Simulation summary

## AlYO3 (R32, no. 155), -1.2% uniaxial deformation along [1-100]
PBE results
remark: doubtful
harmonic average of the effective mass of holes over crystal directions: 1.680 m₀

## BN (P-6m2, no. 187)
GW (G0W0 from PBE) results
computed energy gap: 5.95 eV
experimental value: optical gap 6.04 eV (deep-UV cryogenic micro-photoluminescence of the exciton)

## SnGeC2 (Cm), +0.5% biaxial strain in the (001) plane
rev-vdW-DF2 results
harmonic average of the effective mass of holes over crystal directions: 0.389 m₀

## ZnIn2SnO6 (P-6m2)
SCAN results
computed energy gap: 0.00 eV

## RuFe7 (P-6m2, no. 187), P = 4 GPa
r2SCAN+rVV10 results
average volume per atom: 10.2 Å^3/atom

## SnPbSe2 (R-3m, no. 166)
PBEsol results
remark: without LO-TO splitting
maximum zone-center phonon frequency (no LO-TO splitting): 142 1/cm

## Rb3Bi (Fm-3m), at 2 GPa
PBEsol results
harmonic average of the effective mass of holes over crystal directions: 0.683 m₀

## TaTiGe2 (Immm)
PBEsol results
average DOS within approximately ±0.4 eV of the Fermi level: 0.489 states/eV per atom

## SnSi4Ge5 (I-4, no. 82)
PBEsol results
remark: doubtful
me*: 0.26 m₀

## isoferroplatinum (FePt3)
PBE results
remark: not the ground state
bulk modulus B: 228 GPa

## CoSi2 (P4/mmm, no. 123)
PBE results
remark: doubtful
spin polarization P close to the Fermi level: -33.48 %

## AlIn2N3 (P-3m1)
GW (G0W0 from PBEsol) results
computed energy gap: 1.59 eV

## Bi6S2Se3Te4 (Cm)
PET-OMat-S+D3(BJ) (machine-learned potential) results
average volume per atom: 30.1 Å^3/atom

## CdLi (Fd-3m, no. 227), in the unit cell of LiAl
r2SCAN results
lowest zone-centre optic mode frequency (negative when imaginary): 151.6 1/cm

## cubic perovskite PbCsF3
PBEsol results
density: 5.936 g/cc
average distance from each atom to its closest neighbor: 2.603 Å
cell parameter a: 4.807 Å
average distance from the F site to its 2 nearest neighbors: 2.404 Å
experimental value: density 6 g/cm³, a = 4.803 Å (298 K, neutron powder diffraction)

## YSi2NbO8 (I-4, no. 82)
SevenNet-l3i5 (machine-learned potential) results
bulk modulus B: 209 GPa

## SnZrBa2O6 (P4/mmm, no. 123), -2.4% biaxial strain parallel to (001)
PBEsol results
average volume per atom: 13.8 Å^3/atom

## Ni3PdSi2 (P-3m1, no. 164)
PBE results
average DOS within approximately ±0.2 eV of the Fermi level: 0.555 states/eV per atom

## NiPt2Fe (P4/mmm, no. 123)
rSCAN results
average DOS within approximately ±0.2 eV of the Fermi level: 0.583 states/eV per atom
⟨vF⟩: 4.387 10⁵ m/s
spin polarization P close to the Fermi level: -53.35 %
maximum atom-resolved spin moment: 3.400 μ_B

## In6N5P (P3m1)
GFN1-xTB (tight binding) results
polycrystalline shear modulus in the Voigt-Reuss-Hill approximation: 23.94 GPa
Young's modulus E in the Hill approximation: 64.55 GPa
single-crystal elastic constant C11: 104.0 GPa
single-crystal elastic constant C12: 51.61 GPa
single-crystal elastic constant C13: 50.71 GPa
single-crystal elastic constant C33: 124.6 GPa

## CdHgSe2 (P63mc, no. 186)
SevenNet-l3i5+D3(BJ) (machine-learned potential) results
average volume per atom: 29.2 Å^3/atom

## Al2GaInSc8N12 (P-1, no. 2), -1.5% biaxial strain parallel to (001)
HSE06 results
computed energy gap: 1.89 eV

## Ge2As2Te5 (P3m1, no. 156), P3m1 ordered phase, 29% dissimilar pairs
LDA results
average DOS within approximately ±0.4 eV of the Fermi level: 0.176 states/eV per atom

## SiGe7 (P3m1, no. 156)
PBEsol results
remark: doubtful: the gap is so narrow that the bands may be crossed or inverted
computed energy gap: 0.06 eV

## TaYBr7Cl (P1, no. 1), biaxially strained by +2.4% in the (100) plane, cell otherwise fixed
HSE06 results
computed energy gap: 2.41 eV

## TiWTaN3 (P-6, no. 174)
MACE-MPA-0 (machine-learned potential) results
remark: without LO-TO splitting
maximum zone-center phonon frequency (no LO-TO splitting): 573 1/cm

## Al2GaP2N (Imm2, no. 44)
vdW-DF results
bulk modulus B: 88 GPa

## GeSiO4 (I-4), +2.4% biaxial strain in the (110) plane
r2SCAN results
average volume per atom: 15.9 Å^3/atom

## SiGe (Ama2, no. 40), -1% uniaxial deformation along [010]
Tersoff (force field) results
average volume per atom: 21.2 Å^3/atom

## bixbyite La2O3, biaxially strained by +2.4% in the (111) plane, cell otherwise fixed
HSE06@PBE results
computed energy gap: 5.12 eV
experimental value: La2O3 (C-form, Ia-3): optical gap 5.6 eV (film, onset of strong absorption, UV absorption edge)

## HfPtSi (Pnma)
SevenNet-l3i5 (machine-learned potential) results
formation energy per atom: -1.11 eV per atom

## Ni3Co4Mn (P-4m2, no. 115), +1.5% biaxial strain parallel to (100)
MEAM (force field) results
strain energy per atom: 3.724 meV/atom
average in-plane normal stress (+ tensile, − compressive): 3.488 GPa